{"formula": "Pd2Zn3", "sg": "P4/mmm, #123", "xc": "LDA", "average volume per atom [Å^3/atom]": 13.4}
{"formula": "Ba3Hf2Te7", "sg": "I4/mmm, #139", "xc": "GGA-PBEsol", "average volume per atom [Å^3/atom]": 35.6}
{"formula": "ordered PbS0.5Se0.5", "sg": "R-3m, #166", "case": "+2% biaxial strain in the (11-20) plane", "xc": "GGA-PBE", "average volume per atom [Å^3/atom]": 29.3}
{"formula": "Na2SnAs2", "sg": "Ibam", "xc": "PET-MAD-S 1.6 (machine-learned potential)", "average volume per atom [Å^3/atom]": 28.0}
{"formula": "Si2As2O", "sg": "Cmc2_1, #36", "xc": "GGA-PBEsol", "average volume per atom [Å^3/atom]": 19.8}
{"formula": "Ca2NiAl3O8", "sg": "P2_1, #4", "xc": "PBE+U", "average volume per atom [Å^3/atom]": 13.4}
{"formula": "ordered Mg0.75Zn0.25S", "sg": "P4/mmm, #123", "xc": "MACE-MPA-0 (machine-learned potential)", "average volume per atom [Å^3/atom]": 17.5}
{"formula": "Pb2Sn2O5Te", "sg": "I422, #97", "case": "at 2 GPa", "xc": "GGA-PBEsol", "average volume per atom [Å^3/atom]": 16.1}
{"formula": "SnAl7", "sg": "P4/mmm", "xc": "r²SCAN", "average volume per atom [Å^3/atom]": 17.4}
{"formula": "vacancy-ordered double perovskite cesium hexachlorostannate", "sg": "Fm-3m, #225", "xc": "GGA-PBEsol", "average volume per atom [Å^3/atom]": 30.9, "experimental value": "volume 30.97 Å³/atom (diffraction)"}
{"formula": "zircon-type cerium vanadate", "xc": "GGA-PBE", "average volume per atom [Å^3/atom]": 14.7, "experimental value": "volume 14.73 Å³/atom (diffraction)"}
{"formula": "TaNbCr3Mn", "sg": "R3m", "xc": "GGA-PBE", "average volume per atom [Å^3/atom]": 13.7}
{"formula": "Mn3RhN", "sg": "Pm-3m, #221", "xc": "PET-OMat-S (machine-learned potential)", "average volume per atom [Å^3/atom]": 11.9}
{"formula": "V2Te3", "sg": "R-3", "xc": "GGA-PBE", "average volume per atom [Å^3/atom]": 25.0}
{"formula": "zirconium silicate", "sg": "Cmmm, #65", "xc": "r²SCAN+D3(BJ)-ATM", "average volume per atom [Å^3/atom]": 10.2, "experimental value": "ZrSiO4 (I41/amd): volume 10.94 Å³/atom (diffraction)"}
{"formula": "MgCoTi4O8", "sg": "F-43m, #216", "xc": "MACE-MPA-0 (machine-learned potential)", "average volume per atom [Å^3/atom]": 11.2}